First-principles data

| formula | symmetry | theory | volume per atom [Å3/atom] | measured |
|---|---|---|---|---|
| K₂O | Pnma | r²SCAN+rVV10 | 19.2 | K2O (Fm-3m): volume = 22.22 Å³/atom (diffraction) |